Compound, Symmetry, System, Functional, Remark, Result, expt.
hexagonal iron(II) oxide, "P6₃/mmc, No. 194", spins up-up-down, HSE12, "doubtful: the cells may be in different spin or electronic states, so their differences needn't come from the stated change", maximum local spin moment 3.646 μB, "FeO (Fm-3m): ordered moment = 4.03 μB (for Fe, for the composition Fe₀.₉₉O, at 8 K, by neutron diffraction, on a powder)"
antiperovskite La3InO, Pm-3m, -, PBEsol, -, E_f -1.50 eV per atom, -
tetragonal gadolinium molybdenum oxide (Gd₂MoO₂), "I4/mmm, No. 139", +1% uniaxial strain along [001], HSE06, -, maximum local spin moment 6.865 μB, -
monoclinic yttrium copper tin sulfide (YCuSnS₃), "P2₁/m, No. 11", +3% biaxial strain in the (001) plane, PBEsol, -, elastic strain energy 8.957 meV atom⁻¹; ⟨σ_∥⟩ (tension positive) 2.195 GPa, -